Computed values

Q: What does r2SCAN meta-GGA give for Pd₂MnSn (Fm3̄m, no. 225)?
A: The largest atomic moment is 4.21 μB, the magnetisation is 0.78 T and the size of the spin polarisation at Fermi level is 10 %.
Experimentally, Pd2MnSn (Fm-3m) has an ordered moment of 4.2 μB (for Mn) and a saturation moment per atom of 1.058 μB (saturation magnetisation).

Task: estimate the r²SCAN+U result for Li4Ni3Ti3Nb2O16 (Cm).
Answer: largest atomic moment 1.67 μB, magnetisation 0.00 T and lead of parallel spins over the best other order -3 meV per magnetic atom